Calculations on Pb2CdS3 (P-3m1) with PET-MAD-S 1.6 (machine-learned potential) yield a volume of 24.4 Å³ per atom. With PBEsol, we obtain for ScNbC2 (R-3m) (+1% equibiaxial strain in (0001)) a volume of 11.6 Å³ per atom. With MACE-MPA-0 (machine-learned potential), we obtain for NaLaRu2O6 (P4/mmm) a volume of 12.5 Å³ per atom. With rev-vdW-DF2, we obtain for In4Se3S (P3m1) a volume of 29.2 Å³ per atom. With PBEsol, we obtain for GeSb2Te4 (R-3m) (-2.4% equibiaxial strain in (0001)) a volume of 28.4 Å³ per atom. With PBEsol, we obtain for Al4PAs3 (Cm) (-2.25% biaxial strain in the (001) plane) a volume of 21.7 Å³ per atom. Calculations on Cu2Ga2SSe3 (P3m1) with PBE+D3(BJ) yield a volume of 20.8 Å³ per atom. Calculations on WTa3O8 (Cmmm) with PBE yield a volume of 11.8 Å³ per atom. With vdW-DF-C09, we obtain for litharge (PbO) a volume of 19.7 Å³ per atom. Measurements on it find a volume of 19.65 Å³/atom (30 K, diffraction). With PET-OMAD-S (machine-learned potential), we obtain for Cs3AuS (P6_3/mmc) a volume of 48.6 Å³ per atom. Calculations on LuCuSn (P6_3mc) with PBEsol yield a volume of 19.8 Å³ per atom. Calculations on NbSi4C3Ge2 (P3m1) with GFN1-xTB (tight binding) yield a volume of 14.6 Å³ per atom. With PBEsol, we obtain for PtNi3Ge2Si2 (Pm) (+4.5% equibiaxial strain in (001)) a volume of 13.8 Å³ per atom. With r2SCAN, we obtain for YSc2InN4 (P2/m) (+1% uniaxial strain along [001]) a volume of 12.7 Å³ per atom. With optB88-vdW, we obtain for ZrMoO5 (I4mm) (P = 5 GPa) a volume of 18.9 Å³ per atom. Calculations on ordered Si0.5Ge0.25Sn0.25 (R3m) (+1% [0001] uniaxial strain) with RPBE yield a volume of 25.6 Å³ per atom. Calculations on FeIr3 (Pm-3m) with LDA (remark: doubtful) yield a volume of 12.8 Å³ per atom. Calculations on KNa2PS4 (I-42m) with MACE-MPA-0 (machine-learned potential) yield a volume of 25.7 Å³ per atom. With rev-vdW-DF2, we obtain for Pb4SiC3 (P3m1) (P = 6 GPa) a volume of 19.1 Å³ per atom. With PBE, we obtain for half-Heusler TaRuSb a volume of 19.7 Å³ per atom. With SevenNet-0 (machine-learned potential), we obtain for γ-MoC (P-6m2) a volume of 10.5 Å³ per atom. Calculations on zircon-type LuPO4 (I41/amd) with MACE-MPA-0 (machine-learned potential) yield a volume of 11.7 Å³ per atom. When it is measured, the volume is 11.40 Å³/atom (diffraction). Calculations on MnNiSeTe (P3m1) with PBE yield a volume of 18.8 Å³ per atom. Calculations on ordered NiGe0.5Si0.5 (Pmm2) with PBEsol yield a volume of 12.1 Å³ per atom.